Calculated properties

Crystal	Space group	System	Method	Remark	Highest optical phonon frequency at Γ [cm^-1]	experiment
Ca2SbPO6	#225	pressurized to 8 GPa	PBE	without LO-TO splitting	820	-
Pb3ZrTi2O9	#35	pressurized to 7.5 GPa	PET-OMAD-S (machine-learned potential)	without LO-TO splitting	788	-
CuAu-I Ga0.5Al0.5As	-	uniaxial strain ∥ [001]: +2%	LDA	without LO-TO splitting	373	-
tantalum ditelluride	-	freestanding sheet, ε_biax = +3% in plane	CHGNet 0.3.0 (machine-learned potential)	without LO-TO splitting	164	-
MoRu	#187	biaxially strained by +1.6% in the (0001) plane	PET-MAD-S 1.6 (machine-learned potential)	without LO-TO splitting	154	-
AgCuN	P-6m2	-	LDA	without LO-TO splitting	578	-
cubic Ag2O	Pn-3m	-	r2SCAN	without LO-TO splitting	550	highest zone-centre phonon = 540 cm⁻¹ (powder, 300 K, far-infrared absorption)
AlB4As5	Fmm2	-	GFN1-xTB (tight binding)	without LO-TO splitting	880	-
YAl3O6	#12	-	MACE-MPA-0 (machine-learned potential)	without LO-TO splitting	843	-
ZrPCl	#156	-	PET-OMAD-S+D3(BJ) (machine-learned potential)	without LO-TO splitting	353	-
B2NP	R3m	+1.5% biaxial strain in the (0001) plane	PBE	without LO-TO splitting	960	-
CdPbAs2	#115	pressurized to 4 GPa	PET-MAD-S 1.6 (machine-learned potential)	without LO-TO splitting	222	-
As3InO4Se2	Amm2	-	MACE-MPA-0 (machine-learned potential)	without LO-TO splitting	562	-
Ca4PI5	#139	-	PET-OMAD-S+D3(BJ) (machine-learned potential)	without LO-TO splitting	335	-
ordered Sn0.1Si0.4Ge0.5	#160	-	MACE-MPA-0 (machine-learned potential)	without LO-TO splitting	317	-
stannous oxide	#31	(010)-plane biaxial strain: +2.4%, cell clamped out of plane	rVV10	without LO-TO splitting	472	-
ordered AgAl0.5Ga0.5Se2	#82	-	PET-MAD-S 1.6 (machine-learned potential)	without LO-TO splitting	339	-
SrAu5	P6/mmm	+1.5% uniaxial strain along [0001], other dimensions held	LDA	without LO-TO splitting	203	-
vanadium diselenide	-	freestanding sheet	LDA	without LO-TO splitting	384	-
TiMo3	#166	-	PBEsol	without LO-TO splitting	281	-
Ru3PtIrSi5	P4mm	-	MACE-MPA-0 (machine-learned potential)	without LO-TO splitting	399	-
rutile titania	#136	biaxially strained by -0.5% in the (001) plane	r2SCAN	without LO-TO splitting	821	unstrained TiO2 (rutile, P42/mnm): highest zone-centre phonon = 826 cm⁻¹ (Raman-active B2g mode)
SbAlP2	#160	-	PET-OMAD-S (machine-learned potential)	without LO-TO splitting	474	-
nickel dichloride	#164	-	rev-vdW-DF2	without LO-TO splitting	261	-